HSE06 run on monoclinic Ag3VO4 finished: volume = 15 Å³/atom; vs measured: volume 14.55 Å³/atom (153 K, diffraction)
LDA run on fcc Rh finished: isotropic shear modulus = 181 GPa, isotropic Young's modulus = 457 GPa, isotropic Poisson's ratio = 0.261, elastic constant C11 = 500 GPa, elastic constant C12 = 229 GPa, elastic constant C13 = 229 GPa; vs measured: shear modulus 153 GPa, Young's modulus 386 GPa (fcc), Poisson's ratio 0.26 (polycrystal, 295 K), C11 412.6 GPa (single crystal, 300 K), C12 193.5 GPa (single crystal, 300 K)
SCAN run on Ti3AlC2 (P63/mmc) finished: isotropic shear modulus = 138 GPa, isotropic Young's modulus = 324 GPa, isotropic Poisson's ratio = 0.178, elastic constant C11 = 383 GPa, elastic constant C12 = 81.1 GPa, elastic constant C13 = 69.4 GPa; vs measured: shear modulus 124 GPa, Young's modulus 297 GPa, Poisson's ratio 0.2 (295 K, pulse-echo ultrasound)
PBEsol run on CaTaO2N (Pmc21) finished: theoretical band gap = 1.6 eV; vs measured: CaTaO2N (Pnma): optical gap 2.48 eV (powder, 298 K, approximate absorption onset, UV-Vis reflectance)
revTPSS run on Co3S4 (Fd-3m) (remark: in its own antiferromagnetic order) finished: net moment = 0.0 μB/atom
RPBE run on alpha-KYbW2O8 finished: spin moment of Yb = 0.80 μB
vdW-DF2 run on cubic Si3N4 finished: volume = 9 Å³/atom; vs measured: Si3N4 (P63/m): volume 10.40 Å³/atom (295 K, diffraction)
HSE06+D3 run on Tl4Nb2S11 (P-1) finished: energy of formation = -0.6 eV/atom
LDA run on Ni (Fm-3m, No. 225) finished: elastic constant C33 = 350 GPa, elastic constant C44 = 159 GPa, elastic constant C66 = 159 GPa; vs measured: C44 125 GPa (cubic, single crystal, 298 K)
vdW-DF3-opt2 run on szomolnokite (FeSO4·H2O) (C2/c, No. 15) finished: volume = 10 Å³/atom; vs measured: volume 10.12 Å³/atom (298 K, diffraction)
vdW-DF2 run on orthorhombic BaBr2 finished: volume = 37 Å³/atom; vs measured: volume 33.90 Å³/atom (diffraction)
HSEsol run on CsSmCdSe3 (Cmcm, No. 63) (remark: 4f levels left out) finished: theoretical least direct gap = 2.96 eV; vs measured: band gap 2.45 eV (single crystal, (001) face)
r2SCAN run on CaBi2 (Cmcm, No. 63) finished: lattice constant a = 4.761 Å, lattice constant b = 17.327 Å, lattice constant c = 4.536 Å; vs measured: a = 4.721, c = 4.619 Å (ZrSi2-type orthorhombic, 273 K, Cmcm setting, powder X-ray diffraction, on the paper's own axes)
r2SCAN+rVV10 run on 9R-BaRuO3 (R-3m, No. 166) finished: theoretical band gap = 0.0 eV
r2SCAN+D4 run on orthorhombic BeSiN2 finished: energy of formation = -1.5 eV/atom
r2SCAN+D3 run on CdI2-type TiCl2 finished: lattice constant a = 3.573 Å, lattice constant c = 5.881 Å; vs measured: a = 3.561, c = 5.875 Å
r2SCAN+D3 run on weissbergite (TlSbS2) (P-1) finished: volume = 27 Å³/atom; vs measured: volume 26.66 Å³/atom (diffraction)
G₀W₀@r2SCAN, plus r2SCAN's shift by spin-orbit coupling run on bismuthinite (Bi2S3) (Pnma, No. 62), lattice parameters and atomic positions from r2SCAN+rVV10 finished: theoretical least direct gap = 1.52 eV; vs measured: Bi2S3 (Pnma): smallest direct gap 1.7 eV (electrodeposited film)
LAK run on TmIn3 (Pm-3m, No. 221) finished: lattice constant a = 4.667 Å; vs measured: a = 4.561 Å (ordered Cu3Au type)
rev-vdW-DF2 run on zinc-blende CdS (F-43m, No. 216) finished: isotropic shear modulus = 16.2 GPa, isotropic Young's modulus = 44.3 GPa, isotropic Poisson's ratio = 0.371, elastic constant C11 = 68.7 GPa, elastic constant C12 = 51.3 GPa, elastic constant C13 = 51.3 GPa; vs measured: CdS (hexagonal, P63mc): shear modulus 15 GPa (polycrystal, 293 K), Young's modulus 42 GPa (polycrystal, 293 K), Poisson's ratio 0.38 (polycrystal, 293 K)
PET-MAD, harmonic, on a structure that the potential relaxed and DFT didn't run on CsCl-type CsI (Pm-3m) (remark: without LO-TO splitting) finished: top optical phonon = 59 cm-1; vs measured: highest zone-centre phonon 63.71 cm⁻¹ (measured phonon dispersion)
vdW-DF3-opt2 run on chalcopyrite AgInSe2 finished: lattice constant a = 6.142 Å, lattice constant c = 11.914 Å; vs measured: a = 6.09, c = 11.69 Å (experiment)
BLYP run on ZnSO4·7H2O (P212121, No. 19) finished: theoretical least direct gap = 4.54 eV
G₀W₀@PBE run on CsYCdSe3 (Cmcm, No. 63), lattice parameters and atomic positions from r2SCAN+rVV10 finished: theoretical least direct gap = 3.45 eV; vs measured: optical gap 2.54 eV (for light along the 11.1 Å axis, at an unstated temperature, by optical absorption, on a single crystal)